Computed values

| crystal | symmetry | system | theory | cell volume per atom [Å³ per atom] | experiment |
|---|---|---|---|---|---|
| GdFePt | Imma | - | PET-OMat-S (machine-learned potential) | 17.8 | - |
| TaNb6C7 | R-3m | +3% uniaxial strain along [11-20] | DFT-PBE | 11.4 | - |
| InAlN2 | R3m | at 3 GPa | revPBE | 13.2 | - |
| SnGe | P3m1 | +2% biaxial strain in the (0001) plane | GFN1-xTB (tight binding) | 29.3 | - |
| Fe₇Co₆Ni | P2/m | -0.5% biaxial strain in the (001) plane | MEAM (force field) | 11.6 | - |
| MgNi3Ir4O12 | Im-3 | - | PBE+U | 10.8 | - |
| Pd₅Ge₂Si₃ | C2/m | at 6 GPa | PET-OMAD-S (machine-learned potential) | 14.8 | - |
| zinc-blende SnSb | - | - | vdW-DF-cx | 39.3 | SnSb (Fm-3m): volume = 28.79 Å³/atom (diffraction) |
| HfZr₅N₆ | P6̄m2 | -2.4% biaxial strain in the (11-20) plane | DFT-PBE | 11.6 | - |
| NaVP2S7 | C2 | - | DFT-PBE | 26.6 | - |
| PbSn2SSe2 | P-3m1 | -2.4% biaxial strain in the (11-20) plane | optB86b-vdW | 26.0 | - |
| SiC | R3̄m | - | DFT-PBE | 11.1 | SiC (R3m): volume = 10.33 Å³/atom (diffraction) |